Compound & Symmetry & System & Functional & Remark & Result & lab value \\
\hline
Y$_{6}$Ge$_{3}$Se$_{2}$S & C2/m & +1.5% biaxial strain in the (001) plane & r²SCAN & - & average DOS within approximately ±0.4 eV of the Fermi level 0.197 states/eV per atom; energy relative to the unstrained structure 4.590 meV per atom; average in-plane stress (tensile positive) 2.009 GPa & - \\
Sc$_{2}$N & P6$_{3}$mc & - & PET-OMat-S (machine-learned potential) & - & volume 16.2 A^3/atom & - \\
ScInN2 & P3m1 & -4.5% uniaxial strain along [1-100], other dimensions held & r²SCANh & - & computed band gap E$_{g}$ 2.44 eV & - \\
Au$_{2}$Cu$_{2}$Sn & I4mm & - & MACE-MPA-0 (machine-learned potential) & - & softest optical mode frequency at q = 0 (negative if unstable) 44.40 cm^-1 & - \\
HfZrRu2P2 & P-4m2 & - & PBEsol & - & heat of formation -0.61 eV per atom & - \\
BaZnGa$_{2}$Mg & I-4m2 & - & PBEsol & - & average DOS within approximately ±0.2 eV of the Fermi level 0.448 states/eV per atom; isotropic shear modulus μ (Hill approximation) 32.10 GPa; modulus of elasticity (Hill average) 78.55 GPa; C$_{11}$ 90.64 GPa; C$_{12}$ 19.68 GPa; C$_{13}$ 32.06 GPa & - \\
SrMn2F6 & P-31m & - & PBEsol & - & magnetic moment 1.11 μB/atom & - \\
GaAlB2As3P & Pm & - & HSE06 & - & D$_{calc}$ 4.424 g/cc; mean nearest-neighbour distance 2.129 Å; lattice constant a 6.316 Å; lattice parameter b 3.650 Å; length of lattice vector c 6.445 Å; interaxial angle β in the conventional cell 109.1 ° & - \\
beta-gallium nitride & - & +1.5% uniaxial strain along [111] & PET-OMat-S (machine-learned potential) & - & volume 11.9 A^3/atom & unstrained GaN (P63mc): volume 11.52 Å³/atom (diffraction) \\
ZnBi$_{2}$SnO$_{6}$ & R3 & - & r²SCAN & without LO-TO splitting & highest optical phonon frequency at Γ 640 cm^-1 & - \\
Hf$_{2}$AlSiGe & Cm & - & vdW-DF-cx & - & average DOS within approximately ±0.4 eV of the Fermi level 0.391 states/eV per atom & - \\
ScZr3 & P4/mmm & on the lattice of YZr3 & r²SCAN & - & average DOS within approximately ±0.2 eV of the Fermi level 1.399 states/eV per atom; average Fermi velocity 2.358 10⁵ m/s; direction-averaged Drude plasma frequency 3.428 eV; ħω_p,ab 3.525 eV; Drude ħω_p (c-axis component) 3.226 eV; ρ$_{0λ}$ averaged over transport directions 13.64 10⁻¹⁶ Ω m² & - \\
BaSrRu$_{4}$Ge$_{2}$AsP & Amm2 & - & SCAN+rVV10 & - & average DOS within approximately ±0.4 eV of the Fermi level 0.433 states/eV per atom & - \\
ZnHg2SeTe2 & P3m1 & - & r²SCAN+D3(BJ) & - & computed band gap E$_{g}$ 0.00 eV & - \\
Hf$_{2}$ZrSeTe$_{5}$ & P3m1 & - & rVV10 & - & C$_{33}$ 41.03 GPa; C$_{44}$ 13.50 GPa; ν (Hill average) 0.231 & - \\
Ta$_{2}$V$_{4}$CN$_{2}$ & C2 & - & SevenNet-0 (machine-learned potential) & without LO-TO splitting & highest optical phonon frequency at Γ 582 cm^-1 & - \\
ZrNb$_{3}$C$_{3}$ & R3m & at 4.5 GPa & PBEsol & without LO-TO splitting & highest optical phonon frequency at Γ 683 cm^-1 & - \\
CsCl-type YAu & - & - & PET-OMAD-S (machine-learned potential) & - & compression modulus 89 GPa & - \\
gamma-CuTi-type TiAg & - & +1.2% shear strain between [100] and [001] & HSE06 & without LO-TO splitting & highest optical phonon frequency at Γ 318 cm^-1 & - \\
Ag$_{2}$CdSiSe$_{4}$ & Pmn2$_{1}$ & - & HSE06 & - & volume 25.9 A^3/atom & - \\
C40 titanium disilicide & P6$_{2}$22 & - & PET-MAD-S 1.6 (machine-learned potential) & - & volume 13.9 A^3/atom & TiSi2 (Fddd): volume 14.14 Å³/atom (diffraction) \\
Ni2SnGe3 & Pn-3m & - & AM05 & - & energy relative to the composition-weighted average of NiSn$_{2}$ and NiGe$_{2}$ in their Fm-3m forms 40.63 meV per atom & - \\
magnesium gallium selenide & Fd-3m & - & SCAN & doubtful & orientationally averaged effective hole mass (harmonic average) 0.663 mₑ & - \\
MgFeF6 & R-3 & +0.8% biaxial strain in the (0001) plane & PBEsol & doubtful: two programs disagree under PBEsol & magnetic moment 0.50 μB/atom & - \\
Sr$_{2}$AgAuO$_{4}$ & C2/m & - & r²SCAN+D4 & - & volume 15.5 A^3/atom & - \\
cobalt diantimonide & I4/mcm & - & AM05 & - & average DOS within approximately ±0.2 eV of the Fermi level 0.847 states/eV per atom & - \\
SrBiAsO$_{6}$ & P312 & +2.4% biaxial strain in the (0001) plane & PBEsol & - & energy relative to the unstrained structure 13.26 meV per atom; average in-plane stress (tensile positive) 6.108 GPa & - \\
ordered Hg$_{0.75}$Zn$_{0.25}$Te & I-42m & - & r²SCAN+D3(BJ)+SOC & - & computed band gap E$_{g}$ 0.00 eV & - \\
LaCoNiP2 & I-4m2 & +2% biaxial strain in the (001) plane & PET-OMat-S (machine-learned potential) & - & volume 16.0 A^3/atom & - \\
MnFe$_{2}$Ni & R-3m & - & HSE03 & - & magnetic moment 2.72 μB/atom & - \\
Li$_{2}$TiCl$_{6}$ & R-3 & - & r²SCAN+D3(BJ)-ATM & doubtful & electron band mass 3.58 mₑ & - \\
BaCuGa$_{2}$ & R-3m & - & PBEsol & - & Θ$_{D}$ (elastic) 248.2 K & - \\